Computed values

formula & symmetry & case & method & volume [Å³/atom] & experimental value \\
\hline
AlB2-type ScB$_2$ & - & - & PBEsol & 9.9 & volume 10.08 Å³/atom (diffraction) \\
Al$_3$Ru$_4$Mo & P4/mmm, tetragonal & - & AM05 & 13.5 & - \\
SnGe$_3$Si$_{10}$ & R3m, rhombohedral & under biaxial strain of -1% in the (0001) plane & r2SCAN & 21.2 & - \\
Sr$_2$TeSe$_2$ & I4/mmm, tetragonal & pressure: 1 GPa & rMS-RPBEl & 31.4 & - \\
In$_5$CaO$_8$ & F$\bar{4}$3m, cubic & pressure: 10 GPa & r2SCAN & 13.5 & - \\
Bi$_2$ScSe$_4$ & R$\bar{3}$m, rhombohedral & - & rVV10 & 27.6 & - \\
PbCo$_2$Fe & Fm$\bar{3}$m, cubic & - & SevenNet-0 (machine-learned potential) & 14.0 & - \\
SnGa$_2$In$_2$O$_8$ & C2/m, monoclinic & - & PBEsol & 12.2 & - \\
Pb2CdSnTe4 & Cccm & -1.6% uniaxial strain along [100] & PET-OMat-S (machine-learned potential) & 32.9 & - \\
Ti$_6$O & P$\bar{3}$1c, trigonal & under biaxial strain of -2% in the (0001) plane & PBEsol & 14.4 & unstrained Ti6O (P-31c): volume 15.49 Å³/atom (diffraction) \\
CaO$_2$ & I4/mmm, tetragonal & pressure: 8 GPa & AM05 & 11.1 & - \\
Nb3GeN & Cmcm & - & PET-OMat-S (machine-learned potential) & 14.8 & - \\